First-principles data

Within HSE06@PBE, Rb2NaInF6 [Fm-3m] (on the lattice of Cs2NaInF6) is found to have a calculated smallest direct gap of 7.501 eV.
Within PET-OMat-S (machine-learned potential), Pb2SSe [P3m1] is found to have an elastic constant C11 of 48.36 GPa, an elastic constant C12 of 50.51 GPa, an elastic constant C13 of 9.09 GPa, an elastic constant C33 of 48.95 GPa and an elastic constant C44 of 10.70 GPa.
hcp Mg [P63/mmc] was studied in GGA-PBE, where its elastic constant C33 equals 70.38 GPa, its elastic constant C44 equals 22.05 GPa, its Drude plasma energy (mean over directions) equals 7.797 eV, its Drude plasma energy (in the basal plane) equals 7.594 eV, its Drude plasma energy (along c) equals 8.189 eV and its resistivity times mean free path, ρλ (mean over directions) equals 9.573 10⁻¹⁶ Ω m². As measured, Mg (P63/mmc) has a C33 of 64.7 GPa and a C44 of 16.4 GPa (experimental value quoted from the AIP Handbook).
rock salt SrTe (biaxial ε∥ = +1.6%, (001) plane) was studied in GGA-PBEsol (remark: doubtful), where its electron effective mass equals 0.35 electron masses.